Computed values

formula  symmetry  case  theory  remark  result  lab value
Cu2In3Ga3P4S4  #23  -  PBEsol  -  enthalpy of mixing ΔH_mix from the P-4m2 end members CuIn3P2S2 and CuGa3P2S2 5.987 meV/atom  -
Mg5Rh4Pt  #123  (1 1 0) facet, 8.7-Å-thick slab  r²SCAN+SOC  -  density of states N(E) averaged over approximately E_F ± 0.2 eV 0.618 states/eV per atom  -
Cs2V5O13  I4mm  neutral O vacancy (site 1 of 4), 40-atom cell, from the pure elements  r²SCAN+rVV10  doubtful: it includes the strain energy of another functional's geometry  E_f 4.26 eV  -
TiVPtSe6  #8  -  rVV10  -  formation enthalpy -0.65 eV per atom  -
Mn2Ir  -  thin film exposing the (010) face, approx. thickness 7 Å, Pt instead of the outermost Ir  PBEsol  doubtful  average nearest-neighbor distance 2.469 Å; thickness excluding van der Waals radii 5.973 Å; shortest interatomic distance between a substituted site and the remainder of the film 2.526 Å  -
LaAgCuGe2  #119  neutral lanthanum self-interstitial, calculated in a cell of 25 atoms  BEEF-vdW  -  density of states N(E) averaged over approximately E_F ± 0.4 eV 0.349 states/eV per atom  -
K3LaF6  #12  -  PBEsol  -  atomic volume 20.3 Å³ per atom  -
TaPt2S3Se3  #8  -  rVV10  -  bulk modulus K 45 GPa  -
MgZrAg  #129  (1 0 0) facet, 11.5-Å-thick slab  optB88-vdW  -  work function φ 3.08 eV  -
FeCo4Pd4Pt  #25  -  PET-OMat-S (machine-learned potential)  -  formation enthalpy 0.00 eV per atom  -
Ti5IrGa2  #139  (1 0 0) facet, 11.3-Å-thick slab  HSE06  -  work function φ 4.59 eV  -
Ga2Al2NP3  #8  (0 1 0) facet, 5.5-Å-thick slab  LDA  doubtful: it includes the strain energy of another functional's geometry  surface formation energy 1.07 J/m2  -
Pd4Si  #125  (1 0 1) facet, 9.1-Å-thick slab  HISS  doubtful: it includes the strain energy of another functional's geometry  surface formation energy 1.38 J/m2  -
perovskite RbCaH3  -  substitutional silver on the calcium site, sublattice concentration 1/8  HSE06  doubtful: it includes the strain energy of another functional's geometry  energy of substitution 4.33 eV  -
Rb2PdAgF6  #139  neutral rubidium self-interstitial, calculated in a cell of 30 atoms  PBEsol  -  maximum host-atom displacement Δr_max 0.627 Å  -
alpha-OsP4  P21/c  (010) surface, 4.7 Å film  PBEsol  -  EA 5.03 eV  -
Ga4NP2As  P-4m2  neutral Ga-on-As antisite, 32-atom cell  MVS  doubtful: the moment doesn't fit the electron count, so bands are partly filled on this k-mesh  theoretical energy separation between the highest filled and lowest empty states 0.000 eV  -
MnRhSi  #62  substitutional nickel on the rhodium site, 25% Ni doping  HSE06  -  density of states N(E) averaged over approximately E_F ± 0.4 eV 0.243 states/eV per atom; near-E_F spin polarization -24.09 %; total magnetization of the cell 15.08 μB; maximum atom-resolved spin moment 3.944 μB  -
SnTe  #62  two-dimensional (2D) nanosheet, 2-layer slab  rVV10  -  theoretical smallest valence-to-conduction band gap at the same k-point 0.580 eV  SnTe (ferroelectric distorted rock salt, 1 unit cell thick, Fm-3m): band gap = 1.5 eV (few layers, film, 0.63 nm, (001) face, 4.7 K, scanning tunneling spectroscopy)
TaFe  #221  (1 1 0) facet, 4.3-Å-thick slab  PBEsol  doubtful  work function φ 4.49 eV  -
TiNb6Ga  #38  substitutional aluminum on the gallium site, sublattice concentration 1/4  PET-MAD-S 1.6 (machine-learned potential)  -  energy of substitution 0.12 eV  -
YCuO3  #62  (1 0 0) facet, 12.4-Å-thick slab  PBEsol  -  EA 5.68 eV  -
Mg2Al2S2Se3  -  neutral Se vacancy (3-fold site) in a sheet, 36-atom cell  LDA  -  IP 4.94 eV  -
Cs2NaNbOF5  #107  substitutional vanadium on the niobium site, sublattice concentration 1/4  r2SCAN  doubtful: the run may have ended in a false, metastable or unconverged electronic or spin state  near-E_F spin polarization 61.93 %; total magnetization of the cell 2.006 μB  -